Simulation summary

vdW-DF3-opt1 gives ZrPdCuSn [#216] (remark: without LO-TO splitting) a maximum zone-center phonon frequency (no LO-TO splitting) of 165 cm⁻¹.
PET-OMAD-S (machine-learned potential) gives RbLaSe₂ [#166] (remark: without LO-TO splitting) a maximum zone-center phonon frequency (no LO-TO splitting) of 140 cm⁻¹.
SevenNet-l3i5 (machine-learned potential) gives Cu₂HgSiSeS₂Te [#8] (-0.5% [100] uniaxial strain) (remark: without LO-TO splitting) a maximum zone-center phonon frequency (no LO-TO splitting) of 449 cm⁻¹.
rVV10 predicts that VInSbF₆ [#143] ((0001) in-plane biaxial strain of +2%, no out-of-plane cell relaxation) (remark: without LO-TO splitting) has a maximum zone-center phonon frequency (no LO-TO splitting) of 391 cm⁻¹.
DFT-PBEsol predicts that YAgZnAl2 [I4mm] (remark: without LO-TO splitting) has a maximum zone-center phonon frequency (no LO-TO splitting) of 298 cm⁻¹.
SOGGA predicts that cinnabar-type CdTe [P3121] (remark: without LO-TO splitting) has a maximum zone-center phonon frequency (no LO-TO splitting) of 175 cm⁻¹. As measured, CdTe (F-43m) has a highest zone-centre phonon of 141 cm⁻¹ (Raman scattering).
hybrid DFT (HSE06) predicts that Ag₂InGaTe₄ [#82] (under 4 GPa) (remark: without LO-TO splitting) has a maximum zone-center phonon frequency (no LO-TO splitting) of 222 cm⁻¹.
PET-OMat-S (machine-learned potential) gives TiHf2B6 [P6/mmm] (remark: without LO-TO splitting) a maximum zone-center phonon frequency (no LO-TO splitting) of 854 cm⁻¹.
DFT-PBEsol gives SrAl₂Se₄ [#97] (remark: without LO-TO splitting) a maximum zone-center phonon frequency (no LO-TO splitting) of 416 cm⁻¹.
DFT (r2SCAN) predicts that Cs₃K₂AuSb₂ [#166] ((0001)-plane biaxial strain: -1.2%) (remark: without LO-TO splitting) has a maximum zone-center phonon frequency (no LO-TO splitting) of 159 cm⁻¹.
DFT-PBEsol gives Mg₂Zn₃S₂Se₃ [#160] (remark: without LO-TO splitting) a maximum zone-center phonon frequency (no LO-TO splitting) of 374 cm⁻¹.
DFT (r2SCAN) gives NaICl6 [R-3] (remark: without LO-TO splitting) a maximum zone-center phonon frequency (no LO-TO splitting) of 284 cm⁻¹.
DFT (r2SCAN) gives InGaSSe₂ [#9] (remark: without LO-TO splitting) a maximum zone-center phonon frequency (no LO-TO splitting) of 372 cm⁻¹.
PBE0 gives KFeO6Cl [P312] (remark: without LO-TO splitting) a maximum zone-center phonon frequency (no LO-TO splitting) of 853 cm⁻¹.
rVV10 predicts that Sn₃MgO₄ [#38] (remark: without LO-TO splitting) has a maximum zone-center phonon frequency (no LO-TO splitting) of 545 cm⁻¹.
DFT (r2SCAN) gives SrHfAu₂ [#123] (remark: without LO-TO splitting) a maximum zone-center phonon frequency (no LO-TO splitting) of 137 cm⁻¹.